DFT results

With DFT-r2SCAN, we obtain for YAgSe2 in P-42_1m, tetragonal an enthalpy of formation of -1.44 eV per atom.

Calculations on ordered Ge0.5Si0.5 in Pmma, orthorhombic with DFT-r2SCAN yield an enthalpy of formation of 0.01 eV per atom.

Calculations on LiIrZnAl in F-43m, cubic with DFT-PBEsol yield an enthalpy of formation of -0.52 eV per atom.

Calculations on elpasolite Cs2NaYBr6 with r2SCAN+rVV10 yield an enthalpy of formation of -2.11 eV per atom.

Calculations on CaBi2Br2 in P-3m1 with r2SCAN+rVV10 yield an enthalpy of formation of -1.33 eV per atom.

Calculations on KNaTlPO4 in P2_1/m, monoclinic with DFT-r2SCAN yield an enthalpy of formation of -2.14 eV per atom.

Calculations on NaCl-type lutetium monotelluride with DFT-r2SCAN yield an enthalpy of formation of -1.23 eV per atom.

With DFT-PBEsol, we obtain for PtCd4 in Im-3m, cubic an enthalpy of formation of -0.18 eV per atom.

With DFT-r2SCAN, we obtain for holmium(III) nitride in Fm-3m, cubic an enthalpy of formation of -2.02 eV per atom. Measurements on HoN (Fm-3m) find a formation enthalpy of -356 kJ/mol (rock salt).

With r2SCAN+rVV10, we obtain for rock-salt PbTe in Fm-3m an enthalpy of formation of -0.49 eV per atom. In the lab, it shows a formation enthalpy of -70.2 kJ/mol (NaCl type (B1), 298 K).

Calculations on barium zirconium borate in R-3, rhombohedral with DFT-r2SCAN yield an enthalpy of formation of -3.18 eV per atom.

Calculations on RuIr3B in P3m1, trigonal with DFT-r2SCAN yield an enthalpy of formation of -0.10 eV per atom.

Calculations on dibismuth tritelluride in Immm, orthorhombic with r2SCAN+rVV10 yield an enthalpy of formation of -0.17 eV per atom. When Bi2Te3 (R-3m) is measured, the formation enthalpy is -79.21 kJ/mol (powder, 298 K, EMF of concentration cells).

With DFT-r2SCAN, we obtain for Ru4Al2SiB2 in P4/mmm an enthalpy of formation of -0.55 eV per atom.

Calculations on dilithium tetrafluoroberyllate in R-3, rhombohedral with DFT-r2SCAN yield an enthalpy of formation of -3.33 eV per atom. In the lab, it shows a formation enthalpy of -2273.6 kJ/mol (phenacite type, 298.15 K, derived from calorimetric enthalpies of mixing).

With DFT-PBEsol, we obtain for BaPd2Al2 in I4/mmm an enthalpy of formation of -0.64 eV per atom.

With DFT-r2SCAN, we obtain for cesium fluoborate in P4/nbm, tetragonal an enthalpy of formation of -3.23 eV per atom. In the lab, CsBF4 (Pnma) shows a formation enthalpy of -1887.8 kJ/mol (298 K).

With DFT-r2SCAN, we obtain for diruthenium phosphide in Pnma, orthorhombic (no spin) an enthalpy of formation of -0.44 eV per atom.

Calculations on CuBeGe2SiAs5 in P1, triclinic with DFT-HSE06 yield an enthalpy of formation of -0.15 eV per atom.

With r2SCAN+rVV10, we obtain for NaSH in P63mc an enthalpy of formation of -0.72 eV per atom. Experiment gives NaSH (II, R-3m) a formation enthalpy of -56.5 kcal/mol.

Calculations on KAg3Se2 in C2/m, monoclinic with DFT-r2SCAN yield an enthalpy of formation of -0.51 eV per atom.

Calculations on BaSrCu2Si2 in P-3m1 with DFT-r2SCAN yield an enthalpy of formation of -0.34 eV per atom.

With DFT-r2SCAN, we obtain for Rb2(N3)Br in R-3m, rhombohedral an enthalpy of formation of -0.76 eV per atom.

With r2SCAN+rVV10, we obtain for LiBe2F5 in C222_1, orthorhombic an enthalpy of formation of -3.42 eV per atom.

Calculations on 3R-tantalum carbosulfide with r2SCAN+rVV10 yield an enthalpy of formation of -1.08 eV per atom.

Calculations on Ba2PtBi in Fm-3m with DFT-r2SCAN yield an enthalpy of formation of -0.74 eV per atom.

With r2SCAN+rVV10, we obtain for BaSnBr3F in P21/m an enthalpy of formation of -2.08 eV per atom.

Calculations on molybdenum boron carbide in Cmcm, orthorhombic with DFT-PBE yield an enthalpy of formation of -0.27 eV per atom.

With r2SCAN+rVV10, we obtain for AlSeBr in Pmn2_1, orthorhombic an enthalpy of formation of -1.13 eV per atom.

Calculations on SrYInTe3 in C2/m, monoclinic with DFT-HSE06 yield an enthalpy of formation of -1.39 eV per atom.

With DFT-r2SCAN, we obtain for Sr(SH)2 in R-3m, rhombohedral an enthalpy of formation of -0.96 eV per atom.

With r2SCAN+rVV10, we obtain for Rb2BaHg2F4 in C2/m, monoclinic an enthalpy of formation of -2.52 eV per atom.